| Crystal | Space group | Case | measured | Method | Computed E_gap [eV] |
|---|---|---|---|---|---|
| Cu2InAlTe4 | I-4 | - | - | HSE06+D3(BJ) | 1.47 |
| InAlP2 | P-4m2 | +1% uniaxial strain along [110] | In0.5Al0.5P (zincblende random alloy, F-43m): smallest direct gap 2.6 eV (film, low-temperature optical absorption) | DFT-HSE06 | 2.30 |
| Ga2PAs | P3m1 | - | GaP0.5As0.5 (alloy, F-43m): band gap 2.05 eV | GW (G₀W₀@PBE) | 1.57 |
| cuprous chromite (CuCrO2) | C2/m | - | CuCrO2 (R-3m): band gap 3.2 eV | DFT-HSE06 | 3.31 |
| R-niobium(V) oxide | - | +1% strain applied along the [100] axis | unstrained Nb2O5 (orthorhombic, Pbam): band gap 3.5 eV | HSE06@PBE | 4.06 |
| WMoSTe3 | P3m1 | - | - | HSEsol | 0.73 |
| WMoN2 | Pmc21 | +3% biaxial strain in the (100) plane, other dimensions held | - | LAK | 0.00 |
| rock-salt zirconium nitride | - | - | band gap 0 eV (NaCl type, a metal, no gap) | DFT-HSE06 | 0.00 |
| HfSe2 | - | sheet, +2.4% uniaxial strain in its plane, at right angles to a shortest lattice vector, other dimensions held | - | DFT (LDA) | 0.40 |
| CoAg3 | P-6m2 | - | - | DFT (LDA) | 0.00 |
| RbHgF3 | Pm-3m | - | - | HSE06@PBE | 2.50 |
| Al3P2As | Imm2 | -2.25% strain applied along the [001] axis | - | GW (G₀W₀@PBE) | 2.03 |
| ZrTiH2 | Pmmm | under biaxial strain of +2% in the (010) plane, other dimensions fixed | - | DFT-PBEsol | 0.00 |
| GaAlN2 | R3m | - | - | HSE06@PBE | 3.80 |
| InGa2Al3N6 | P3m1 | - | - | PBE0 | 3.12 |
| Ge5C3 | Amm2 | at p = 15 GPa | - | DFT-HSE06 | 0.00 |
| Ga3P2As | P3m1 | on the lattice of Al3P2As | - | PBE0 | 2.78 |
| strontium aluminum niobate (Sr2AlNbO6) | P4/mmm | under biaxial strain of -0.8% in the (001) plane | - | DFT (LDA) | 0.50 |
| boron subphosphide (B6P) | R-3m | - | band gap 3.3 eV (boron carbide type, 300 K, indirect, E perpendicular to c, optical absorption) | DFT-PBE | 2.48 |
| trigonal Se | P3221 | +0.8% biaxial strain in the (10-10) plane | unstrained Se (hexagonal, P3121): band gap 1.77 eV | PBE+D3(BJ) | 0.37 |
| PbHfNSb | P3m1 | - | - | DFT-HSE06 | 0.00 |
| cubic STO | Pm-3m | -1% strain applied along the [001] axis | unstrained SrTiO3 (perovskite, Pm-3m): band gap 3.3 eV | B3LYP | 3.53 |
| calcium titanate (CaTiO3) | Imma | constrained to the SrTiO3 lattice | unstrained CaTiO3 (perovskite): band gap 3.5 eV (approximate value) | DFT-PBE | 2.03 |
| Sn5S8Se2 | P-3m1 | - | SnS1.6Se0.4 (alloy, P-3m1): optical gap 1.9 eV (300 K, piezoreflectance) | PBE0@PBE | 2.12 |